DFT results

According to PET-OMat-S (machine-learned potential), ordered HgS₀.₅Te₀.₅ (P6₃mc, #186) has a softest optical mode frequency at q = 0 (negative if unstable) of 14.77 1/cm. According to PBEsol+D3, ordered In₀.₅Ga₀.₅Se (R3m, #160) (+1% biaxial strain in the (0001) plane) has a cell volume per atom of 25.9 Å3/atom. At the PET-OMat-S (machine-learned potential) level, NbVO5 (Cc) (+1.5% uniaxial strain along [001]) shows a cell volume per atom of 11.9 Å3/atom. According to PBEsol, Co₂NiPt (C2/m, #12) has an a of 8.435 Å, a cell length b of 2.593 Å, a c of 4.367 Å, a density ρ of 13.15 g/cc, a ⟨dNN⟩ of 2.483 Å and a conventional-cell β of 100.6 degrees. According to PET-OMAD-S (machine-learned potential), BaCuRuAs2 (I-4m2) (+1.5% biaxial strain in the (001) plane) has a cell volume per atom of 20.8 Å3/atom. According to PBEsol, chalcopyrite As₂GeZn (-1.5% biaxial strain in the (110) plane) has a relative change in the (110) interplanar spacing of 0.978 %. At the PET-OMat-S (machine-learned potential) level, Br₂CsIPb (P4/mmm, #123) (P4/mmm order) shows a cell volume per atom of 46.3 Å3/atom. At the PBEsol level, Al₂N₄TaW (P3m1, #156) shows an E_f of -0.85 eV/atom. According to HSE06, LiP₂SnTl (P4̄m2, #115) (remark: doubtful: the step to a band edge, which was taken from another method's bands, may not hold here) has a calculated band-gap energy of 0.00 eV. According to PBE, Co (Im3̄m, #229) has a DOS near EF (about ±0.2 eV) of 1.512 states/eV per atom, an avg. Fermi velocity vF of 3.181 10⁵ m/s, a DOS spin polarization near EF of -80.76 %, a largest atomic spin magnetic moment of 1.779 μB and a total energy relative to the hexagonal close-packed (A3) phase of 87.85 meV/atom. Measurements on Co (Im-3m) find an ordered moment of 1.7 μB (film, for Co). According to MACE-MPA-0 (machine-learned potential), TaNbC2 (P4/mmm) (remark: without LO-TO splitting) has a highest optical phonon frequency at Γ of 538 1/cm. According to LDA, Ni4GeSi3 (R3) (-1% biaxial strain in the (0001) plane) has a DOS near EF (about ±0.2 eV) of 0.330 states/eV per atom, an energy relative to the unstrained structure of 1.913 meV/atom and a mean biaxial stress (tension positive) of -2.752 GPa. At the SevenNet-l3i5 (machine-learned potential) level, Cd₂P₂Sr (P3̄m1, #164) shows a softest optical mode frequency at q = 0 (negative if unstable) of 72.80 1/cm. At the mBJ level, O₆Si₂Sn (C2, #5) (on the lattice of Si2GeO6) shows an electron effective mass m* of 0.71 m₀. According to PBE, IrNb (P4/mmm, #123) has a resistivity–mean free path product in the basal plane of 5.730 10⁻¹⁶ Ω m² and a ρ0 × λ (∥ c) of 6.236 10⁻¹⁶ Ω m². According to PBE, trigonal LiNbO₃ (-1.5% biaxial strain in the (0001) plane) has an a of 5.108 Å, a c of 14.13 Å, a density ρ of 4.614 g/cc, a ⟨dNN⟩ of 1.913 Å, a shortest Nb–neighbor distance in the first coordination shell of 1.882 Å and a longest Nb bond length in the first coordination shell of 1.882 Å. Measurements on unstrained LiNbO3 (R3c) find a = 5.148, c = 13.863 Å (hexagonal axes) and a density of 4.64 g/cm³ (298 K). At the optB88-vdW level, body-centered cubic Mo shows a bulk modulus K of 260 GPa. In experiments on it, the bulk modulus is 271 GPa. According to PET-MAD-S 1.6+D3(BJ) (machine-learned potential), O₃SnZn (R3m, #160) (-1.2% biaxial strain in the (0001) plane) has an energy relative to the unstrained structure of 2.621 meV/atom and a mean biaxial stress (tension positive) of -2.790 GPa. At the rev-vdW-DF2 level, BiGe₂S₅Sb (R3m, #160) shows a density ρ of 5.005 g/cc, a ⟨dNN⟩ of 2.644 Å, an a of 3.866 Å, a c of 48.92 Å and an average distance from the S site to its first coordination shell of 2.771 Å. According to LDA, InB2N3 (Cmcm) (remark: doubtful: it includes the strain energy of another functional's geometry) has an E_f of -0.57 eV/atom. At the PBE level, Zn2SSe (R-3m) shows an E_f of -0.43 eV/atom. At the PBE level, a two-dimensional structure of ordered W₀.₅Mo₀.₅S₂ (+2% biaxial strain in its plane) shows a softest optical mode frequency at q = 0 (negative if unstable) of 136.0 1/cm. According to HSE06, CrSe₄V (Imma, #74) (at 0.5 GPa) has a total magnetic moment per atom of 0.60 μB/atom. At the PBE level, Hf3ZrO8 (Amm2) (-0.8% uniaxial strain along [010]) (remark: doubtful) shows a harmonic mean of the directional hole effective masses of 1.191 m₀.